First-principles data

When cubic LaAuSn [F$\bar{4}$3m] is calculated with r2SCAN, the lattice constant a is 6.965 Å, the density is 8.938 g/cm³ and the mean distance to the nearest neighbour is 3.016 Å.

When Ba3SiO [Imma] (at 4.5 GPa) is calculated with r2SCAN, the lattice constant a is 7.333 Å, the lattice constant b is 10.40 Å, the lattice constant c is 7.393 Å, the density is 5.372 g/cm³, the mean distance to the nearest neighbour is 2.751 Å and the shortest distance from O to its first shell of neighbours is 2.636 Å.

We ran r2SCAN on trigonal Pd$_{3}$AuInSn [P3m1] and found that its lattice constant a is 4.573 Å, its lattice constant c is 5.666 Å, its density is 12.13 g/cm³ and its mean distance to the nearest neighbour is 2.727 Å.

We ran r2SCAN on monoclinic ordered Cd$_{0.25}$Hg$_{0.25}$Zn$_{0.5}$S [Cm] (+0.75% uniaxial strain parallel to [010]) and found that its lattice constant a is 14.66 Å, its lattice constant b is 3.993 Å, its lattice constant c is 6.924 Å, its density is 5.270 g/cm³, its mean distance to the nearest neighbour is 2.393 Å and its shortest distance from S to its first shell of neighbours is 2.320 Å.

We ran PBEsol on hexagonal Ti$_{2}$RuPdGa$_{2}$ [P$\bar{6}$m2] (at 12 GPa) and found that its lattice constant a is 4.292 Å, its lattice constant c is 5.135 Å, its density is 8.973 g/cm³, its mean distance to the nearest neighbour is 2.465 Å and its mean distance from the Ru site to its 11 nearest neighbours is 2.649 Å.

When tetragonal In$_{4}$NPAs$_{2}$ [P$\bar{4}$2m] is calculated with r2SCAN, the lattice constant a is 5.769 Å, the lattice constant c is 5.786 Å, the density is 5.641 g/cm³ and the mean distance to the nearest neighbour is 2.382 Å.

We ran PBEsol on rhombohedral ordered In$_{0.5}$Al$_{0.5}$Te [R$\bar{3}$m] and found that its lattice constant a is 4.124 Å, its lattice constant c is 22.27 Å, its density is 6.028 g/cm³ and its mean distance to the nearest neighbour is 2.933 Å.

When KMgCuS2 [P2/c] (at 1.5 GPa) is calculated with r2SCAN, the lattice constant a is 7.110 Å, the lattice constant b is 5.384 Å, the lattice constant c is 6.168 Å, the density is 2.856 g/cm³, the mean distance to the nearest neighbour is 2.418 Å and the shortest distance from Mg to its first shell of neighbours is 2.456 Å.

When tetragonal Ag$_{5}$F$_{4}$Br [I4/m] is calculated with r2SCAN, the lattice constant a is 7.945 Å, the lattice constant c is 5.200 Å, the density is 7.035 g/cm³, the mean distance to the nearest neighbour is 2.377 Å and the mean distance from Ag to its 6 nearest neighbours is 2.551 Å.

Experimentally, CoAl (Pm-3m) has a = 2.855 Å (CsCl type) and a density of 6.07 g/cm³ (pycnometric). We ran r2SCAN on B2 CoAl [Pm-3m] and found that its lattice constant a is 2.823 Å, its density is 6.340 g/cm³, its mean distance to the nearest neighbour is 2.445 Å, its shortest distance from Co to its first shell of neighbours is 2.445 Å and its longest distance from Co to its first shell of neighbours is 2.445 Å.

Experimentally, InSe (P-6m2) has a = 4.005, c = 16.64 Å (X-ray diffraction). Experimentally, InSe (phase not stated) has a density of 5.55 g/cm³. We ran r2SCAN+D3(BJ) on ε-indium monoselenide [P$\bar{6}$m2] and found that its lattice constant a is 4.023 Å, its lattice constant c is 16.88 Å, its density is 5.441 g/cm³, its mean distance to the nearest neighbour is 2.645 Å, its shortest distance from In to its first shell of neighbours is 2.644 Å and its longest distance from In to its first shell of neighbours is 2.786 Å.

When monoclinic HgBiOS [C2] is calculated with r2SCAN, the lattice constant a is 5.518 Å, the lattice constant b is 5.494 Å, the lattice constant c is 11.55 Å, the density is 8.789 g/cm³, the mean distance to the nearest neighbour is 2.329 Å and the β of the conventional cell is 99.03 °.

We ran r2SCAN on cubic ordered Mg$_{0.25}$Cd$_{0.75}$S [P$\bar{4}$3m] and found that its lattice constant a is 5.822 Å, its density is 4.121 g/cm³, its mean distance to the nearest neighbour is 2.489 Å and its mean distance from S to its 4 nearest neighbours is 2.522 Å.

We ran r2SCAN on InGaN2 [Pmc21] and found that its lattice constant a is 3.344 Å, its lattice constant b is 5.855 Å, its lattice constant c is 5.452 Å, its density is 6.613 g/cm³ and its mean distance to the nearest neighbour is 2.000 Å.

When tetragonal CaZnSn [P4/nmm] is calculated with r2SCAN, the lattice constant a is 4.523 Å, the lattice constant c is 7.190 Å, the density is 5.062 g/cm³ and the mean distance to the nearest neighbour is 2.931 Å.

We ran r2SCAN on Sr2Ca2Ru4SiGe3 [I4mm] (+1.6% biaxial strain in the (001) plane) and found that its lattice constant a is 6.228 Å, its lattice constant c is 13.65 Å, its density is 5.683 g/cm³, its mean distance to the nearest neighbour is 2.649 Å, its shortest distance from Ca to its first shell of neighbours is 2.983 Å and its longest distance from Ca to its first shell of neighbours is 3.596 Å.

We ran HSE06 on rhombohedral ordered Cd$_{0.75}$Hg$_{0.25}$Te [R3m] (+0.75% uniaxial strain parallel to [1$\bar{1}$00]) and found that its lattice constant a is 4.664 Å, its lattice constant c is 45.37 Å, its density is 6.141 g/cm³, its mean distance to the nearest neighbour is 2.843 Å, its shortest distance from Te to its first shell of neighbours is 2.842 Å and its longest distance from Te to its first shell of neighbours is 2.848 Å.

We ran HSE06 on tetragonal Sc$_{2}$GaN$_{3}$ [I4/mmm] ((001)-plane biaxial strain: +2%) and found that its lattice constant a is 3.196 Å, its lattice constant c is 12.94 Å, its density is 5.066 g/cm³, its mean distance to the nearest neighbour is 2.102 Å, its shortest distance from Ga to its first shell of neighbours is 2.101 Å and its longest distance from Ga to its first shell of neighbours is 2.260 Å.

We ran r2SCAN on orthorhombic Sc$_{2}$S$_{2}$Te [Immm] ((100)-plane biaxial strain: +1.5%) and found that its lattice constant a is 3.886 Å, its lattice constant b is 5.176 Å, its lattice constant c is 12.83 Å, its density is 3.625 g/cm³, its mean distance to the nearest neighbour is 2.642 Å and its shortest distance from S to its first shell of neighbours is 2.572 Å.

When rhombohedral Se$_{4}$O$_{9}$ [R$\bar{3}$] ((0001)-plane biaxial strain: -3%) is calculated with r2SCAN+D3(BJ), the lattice constant a is 8.715 Å, the lattice constant c is 14.22 Å, the density is 4.898 g/cm³, the mean distance to the nearest neighbour is 1.732 Å, the shortest distance from Se to its first shell of neighbours is 1.697 Å and the longest distance from Se to its first shell of neighbours is 1.864 Å.

We ran r2SCAN+D3(BJ) on triclinic HfSnSe$_{4}$ [P$\bar{1}$] and found that its lattice constant a is 3.777 Å, its lattice constant b is 6.647 Å, its lattice constant c is 7.240 Å, its density is 6.521 g/cm³, its mean distance to the nearest neighbour is 2.680 Å and its mean distance from Hf to its 6 nearest neighbours is 2.683 Å.

We ran r2SCAN on monoclinic Tl$_{2}$ZrCl$_{4}$Br$_{2}$ [C2/m] and found that its lattice constant a is 12.80 Å, its lattice constant b is 7.132 Å, its density is 4.863 g/cm³, its mean distance to the nearest neighbour is 2.703 Å, its β of the conventional cell is 124.7 ° and its mean distance from Br to its nearest neighbour is 2.646 Å.

We ran r2SCAN on rhombohedral CaNiF$_{6}$ [R$\bar{3}$] and found that its lattice constant a is 5.031 Å, its lattice constant c is 13.99 Å, its density is 3.457 g/cm³, its mean distance to the nearest neighbour is 1.836 Å, its shortest distance from Ni to its first shell of neighbours is 1.773 Å and its longest distance from Ni to its first shell of neighbours is 1.773 Å.

We ran r2SCAN on tetragonal YV$_{2}$Ga$_{2}$ [I4/mmm] and found that its lattice constant a is 3.832 Å, its lattice constant c is 11.92 Å, its density is 6.266 g/cm³, its mean distance to the nearest neighbour is 2.639 Å, its shortest distance from Ga to its first shell of neighbours is 2.532 Å and its longest distance from Ga to its first shell of neighbours is 2.571 Å.

We ran r2SCAN on rhombohedral Ti$_{2}$CoAl$_{3}$ [R$\bar{3}$m] (at 8 GPa) and found that its lattice constant a is 4.979 Å, its lattice constant c is 11.63 Å, its density is 4.699 g/cm³, its mean distance to the nearest neighbour is 2.542 Å, its shortest distance from Co to its first shell of neighbours is 2.414 Å and its longest distance from Co to its first shell of neighbours is 2.414 Å.

We ran r2SCAN on NbNiCu2 [Pmmn] and found that its lattice constant a is 4.295 Å, its lattice constant b is 5.241 Å, its lattice constant c is 4.545 Å, its density is 9.045 g/cm³ and its mean distance to the nearest neighbour is 2.530 Å.

When orthorhombic Ba$_{2}$Au$_{2}$Sn [Immm] ((100)-plane biaxial strain: -1.5%) is calculated with r2SCAN, the lattice constant a is 4.908 Å, the lattice constant b is 6.474 Å, the lattice constant c is 9.457 Å, the density is 8.702 g/cm³, the mean distance to the nearest neighbour is 3.086 Å and the shortest distance from Ba to its first shell of neighbours is 3.329 Å.

When orthorhombic TaW$_{3}$ [Immm] is calculated with r2SCAN, the lattice constant a is 3.194 Å, the lattice constant b is 4.517 Å, the lattice constant c is 9.051 Å, the density is 18.63 g/cm³ and the mean distance to the nearest neighbour is 2.750 Å.

We ran PBEsol on tetragonal MnCo$_{2}$Al$_{3}$ [P4/mmm] and found that its lattice constant a is 2.817 Å, its lattice constant c is 8.807 Å, its density is 6.029 g/cm³ and its mean distance to the nearest neighbour is 2.458 Å.

We ran HSE06+D3 on LaFClI [R3m] (+0.75% biaxial strain in the (0001) plane) and found that its lattice constant a is 4.257 Å, its lattice constant c is 21.89 Å, its density is 4.643 g/cm³, its mean distance to the nearest neighbour is 2.805 Å, its shortest distance from Cl to its first shell of neighbours is 2.974 Å and its longest distance from Cl to its first shell of neighbours is 2.980 Å.

We ran r2SCAN on In2AlGaS4 [Cm] (-0.5% biaxial strain in the (010) plane) and found that its lattice constant a is 10.93 Å, its lattice constant b is 6.890 Å, its lattice constant c is 6.078 Å, its density is 3.962 g/cm³, its mean distance to the nearest neighbour is 2.394 Å and its shortest distance from S to its first shell of neighbours is 2.221 Å.

When tetragonal Cu$_{2}$ZnHfS$_{4}$ [I$\bar{4}$2m] ((001)-plane biaxial strain: -0.8%) is calculated with r2SCAN, the lattice constant a is 5.407 Å, the lattice constant c is 10.74 Å, the density is 5.282 g/cm³, the mean distance to the nearest neighbour is 2.319 Å, the shortest distance from S to its first shell of neighbours is 2.302 Å and the longest distance from S to its first shell of neighbours is 2.406 Å.